DFT results

CuBiOTe [#129] (uniaxial strain ∥ [100]: -0.75%) was studied in v2-sregTM, where its density of states within about 0.2 eV of the Fermi level equals 0.076 states/eV per atom. Within PET-OMat-S (machine-learned potential), Hg4SSeTe2 [R3m] is found to have a volume of 32.9 Å³/atom. Within vdW-DF3-opt2, Nb3Sc2Zn [#123] is found to have a density of states within about 0.2 eV of the Fermi level of 1.058 states/eV per atom. Within r²SCAN0, ScInCaSe3 [#63] is found to have a computed smallest direct gap of 2.805 eV. Ti2Se [#194] was studied in SevenNet-0 (machine-learned potential), where its volume equals 18.2 Å³/atom. In experiments on Ti2Se (Pnnm), the volume is 16.46 Å³/atom (diffraction). Nowotny–Juza lithium zinc phosphide (-3% biaxial strain in (111), no Poisson relaxation) was studied in PBEsol, where its energy relative to the unstrained cell equals 18.58 meV/atom and its mean in-plane stress, positive in tension equals -6.427 GPa. Within HSE06+D3(BJ), TiNbSe4 [P2/m] (+2% biaxial strain in the (001) plane) is found to have a density of states within about 0.2 eV of the Fermi level of 0.355 states/eV per atom, an energy relative to the unstrained cell of 7.669 meV/atom and a mean in-plane stress, positive in tension of 3.075 GPa. Within PBEsol, VCu [#123] is found to have a lowest optical phonon at the zone centre (negative if imaginary) of 197.2 cm⁻¹. RbNaPH [#156] was studied in LDA, where its energy of formation equals -0.39 eV/atom. InZrAg [#194] was studied in PBEsol, where its energy of formation equals -0.25 eV/atom. Within SevenNet-0+D3(BJ) (machine-learned potential), Zn2OCl2 [#164] is found to have a lowest optical phonon at the zone centre (negative if imaginary) of -59.55 cm⁻¹. BeCuAuSiSe4 [#82] was studied in PBEsol (remark: doubtful: the cell and its end members may not have kept one structure), where its energy of mixing from BeCu2SiSe4 and BeAu2SiSe4 in the I-42m structure equals 5.149 meV/atom.